Calculated properties

formula & space group & functional & atomic volume [Å3/atom] & expt. \\
\hline
CaFeO$_{2}$ & No. 141 & r2SCAN+U & 12 & CaFeO2 (P4/mmm): volume = 12.69 Å³/atom (diffraction) \\
Zn2Ni2O5 & Pc & r2SCAN+U & 10 & - \\
Cu2AuSe2 & P21/c & r2SCAN+rVV10 & 19 & - \\
pyrochlore Lu$_{2}$V$_{2}$O$_{7}$ & - & r2SCAN+U & 11 & - \\
CoPb & No. 129 & r2SCAN & 21 & - \\
MnCoAl & No. 74 & r2SCAN & 13 & - \\
ScNiZn$_{3}$Bi$_{4}$ & No. 143 & r2SCAN+rVV10 & 23 & - \\
YMo2N5 & Cmce & r2SCAN & 11 & - \\